rev-vdW-DF2 gives trigonal Rb₆Ag₃O₂ (P-3m1, trigonal) a calculated bandgap energy of 0.0 eV. DFT-HSE06 gives orthorhombic AlGe (Pbca, orthorhombic) a calculated bandgap energy of 0.3 eV. DFT-HSE06 gives orthorhombic GaAl₂As₃ (Cmc2₁, orthorhombic) a calculated bandgap energy of 2.0 eV. r²SCANh gives 10H-SiC (P3m1) a calculated bandgap energy of 3.0 eV. As measured, SiC (4H, P63mc) has a band gap of 3.26 eV (below 5 K). DD-RSH-CAM with spin-orbit coupling gives tetragonal Ag₂InAlSe₄ (I-4, tetragonal) a calculated bandgap energy of 2.0 eV. HSEsol gives tetragonal Ga₄SiSe₄ (I-4, tetragonal) a calculated bandgap energy of 2.4 eV. DFT-r2SCAN gives 4H-gallium(III) phosphide (P6₃mc, hexagonal) a calculated bandgap energy of 1.8 eV. Measurements on GaP (F-43m) find a band gap of 2.26 eV (300 K). r²SCAN+U predicts that monoclinic K₂FeO₃ (C2/c, monoclinic) has a calculated bandgap energy of 1.1 eV.